| Crystal | Symmetry | System | expt. | Theory | Remark | Result |
|---|---|---|---|---|---|---|
| RbGaH3 | P21/c | - | - | DFT-r2SCAN | - | energy of formation -0.27 eV per atom |
| magnesium zinc tin telluride (Mg9Zn10SnTe20) | No. 82 | - | - | DFT-r2SCAN | - | bulk modulus 42 GPa |
| Y11W12SbO48 | Cm | - | - | r2SCAN+U | - | calculated band gap 0.93 eV |
| Zr3Ti3ZnSb | R3 | - | - | r2SCAN+rVV10 | - | density 6.55 g/cm³; energy above competing phases 134 meV/atom; cohesive energy 4.90 eV/atom; states at Fermi level 1.00 per eV per atom |
| BiTi6S13F | No. 146 | - | - | HSE06+D3 | - | volume 20.8 Å³ per atom |
| zirconium iridium silicide (Zr3Ir4Si4) | No. 71 | - | - | DFT (LDA) | - | energy of formation -1.05 eV per atom |
| GaB3As4(211) surface | No. 121 | - | - | r2SCAN+rVV10 | - | surface energy 1.28 J/m² |
| titanium tungsten nitride (TiW2N4) | No. 51 | - | - | DFT-r2SCAN | - | density 10.72 g/cm³; cohesive energy 6.68 eV/atom; states at Fermi level 0.085 per eV per atom |
| α-tin(II) sulfide | No. 62 | - | volume 24.31 Å³/atom (diffraction) | DFT-r2SCAN | - | volume 25.5 Å³ per atom |
| HgBe4Te5 | C222 | (170) surface | - | r2SCAN+rVV10 | - | surface energy 0.51 J/m² |
| Al7Ge2 | R-3m | - | - | DFT-r2SCAN | - | energy of formation 0.12 eV per atom |
| aluminum tantalum selenide (AlTa4Se9) | No. 156 | - | - | r2SCAN+D4 | - | net moment 0.00 μB per atom |
| europium mercury phosphide (EuHg7P16) | No. 187 | - | - | r2SCAN+rVV10 | - | shear modulus 14 GPa; Young's modulus 36 GPa |
| magnesium beryllium nitride (Mg7Be16N15) | No. 162 | - | - | DFT-r2SCAN | - | density 3.02 g/cm³; energy above competing phases 51 meV/atom; cohesive energy 4.95 eV/atom |
| KBaZrSbO6 | No. 129 | - | - | DFT-r2SCAN | - | shear modulus 105 GPa; Young's modulus 261 GPa |
| C54 niobium disilicide | - | - | NbSi2 (P6222): formation enthalpy -138 kJ/mol (298 K) | DFT-r2SCAN | - | energy of formation -0.51 eV per atom |
| Pb4La4Th5O20 | Cmcm | - | - | DFT-r2SCAN | - | bulk modulus 49 GPa |
| β-gold monoselenide | - | - | - | r2SCAN+rVV10 | - | density 9.74 g/cm³; energy above competing phases -57 meV/atom; cohesive energy 3.31 eV/atom |
| La4Fe2GaAlO12 | No. 155 | - | - | DFT-HSE06 | - | density 6.79 g/cm³; energy above competing phases 16 meV/atom |
| barium hafnium nitride (BaHf6N9) | No. 10 | (001) surface plane | - | DFT-r2SCAN | perhaps lowered by a distortion | surface energy 0.86 J/m² |
| CdAsSe2Br | C2/m | - | - | r2SCAN+rVV10 | - | volume 25.8 Å³ per atom |
| yttrium hafnium fluoride (YHfF7) | No. 4 | - | - | DFT-r2SCAN | - | electronic permittivity by r2SCAN 2.19 |
| vanadium tetrafluoride | No. 53 | - | VF4 (P21/m): density 3.15 g/cm³ | r2SCAN+U+rVV10 | - | density 3.48 g/cm³; energy above competing phases 11 meV/atom |
| tantalum(V) oxide | No. 225 | - | Ta2O5 (phase not stated): band gap 3.9 eV | HSEsol | - | calculated band gap 4.76 eV |
| TbCu2Si2 | I4/mmm | (114) surface | - | DFT-r2SCAN | - | surface energy 1.65 J/m² |
| Mo-Pt compound MoPt2 | No. 71 | - | - | DFT-r2SCAN | - | energy of formation -0.39 eV per atom |
| copper vanadium sulfide (CuV4S8) | No. 216 | (100) surface plane | - | DFT-r2SCAN | - | surface energy 0.35 J/m² |
| Hf-Os-Ga compound Hf6Os7Ga16 | No. 225 | - | - | DFT-r2SCAN | - | net moment 0.00 μB per atom |
| CrV5F24 | P2 | - | - | r2SCAN+rVV10 | - | energy of formation -3.08 eV per atom |
| Fe2Si2O7 | C2/m | element: Li | - | r2SCAN+U | - | mean binding energy of Li in the voids 2.36 eV; mean voltage on filling with Li 2.36 V; swelling on filling with Li 33.5 %; Li atoms taken up per formula unit 2; energy above rivals once filled with Li 63 meV per atom |
| indium gallium phosphide (In3GaP4) | No. 115 | (114) surface plane | - | r2SCAN+rVV10 | - | surface energy 0.86 J/m² |
| titanium vanadium molybdenum nitride (TiVMoN3) | No. 146 | - | - | DFT-PBEsol | - | calculated band gap 0.00 eV |